Computed values

formula  space group  system  functional  remark  V/N [A^3/atom]  observed
Sn$_2$(BF$_4$)F$_3$  Pnma  -  r²SCAN+rVV10  -  15  Sn2(BF4)F3 (P21/c): volume 16.80 Å³/atom (diffraction)
Fe$_x$Co$_{1-x}$Ti$_2$S$_4$ (x = 0.467)  C2/m  statistically disordered mixed crystal  r2SCAN meta-GGA  One of its two starts of the spins gave no result, and may have been far lower, so its energies are only upper limits  17  -
(Cr$_x$Nb$_{1-x}$)$_2$GaC (x = 0.75)  P6$_3$/mmc  statistically disordered mixed crystal  r2SCAN meta-GGA  -  13  -
GaV$_2$O$_6$  Cm  -  r²SCAN+U  -  12  -
Te(O$_{1-x}$S$_x$)$_2$ (x = 0.25)  P4$_1$2$_1$2  statistically disordered mixed crystal  r2SCAN meta-GGA  The cell didn't keep the structure that is given, since its atoms moved up to 1.8 Å from their sites, so its values are those of a distorted form  20  -
SrZnSbBr  R-3m  -  r²SCAN+rVV10  -  30  -
W$_{1-x}$Fe$_x$ (x = 0.75)  Im$\bar{3}$m  statistically disordered mixed crystal  r2SCAN meta-GGA  -  13  -
Ge0.867Zn0.133Te  R3m  random alloy  r²SCAN+rVV10  -  27  -
Ta$_x$Ni$_{1-x}$B (x = 0.733)  Cmcm  statistically disordered mixed crystal  r2SCAN meta-GGA  -  11  -
Ag$_2$Ga$_2$Te$_3$Se  C2  -  r²SCAN+rVV10  -  29  -
Y$_3$GaS$_6$  Cmc2$_1$  -  r2SCAN meta-GGA  -  23  -
Li15Nb16O48  R3  -  r2SCAN meta-GGA  -  11  -
B-Nb2O5  C2/c  -  r2SCAN meta-GGA  -  12  volume 11.91 Å³/atom (diffraction)
Y$_x$Sr$_{1-x}$B$_6$ (x = 0.75)  Pm$\bar{3}$m  statistically disordered mixed crystal  r2SCAN meta-GGA  -  10  -
AgCuZnSiS$_4$  Pc  statistically disordered mixed crystal  r2SCAN meta-GGA  -  19  -
Zr$_{0.75}$Sc$_{0.25}$B$_{12}$  Fm$\bar{3}$m  statistically disordered mixed crystal  r2SCAN meta-GGA  -  8  -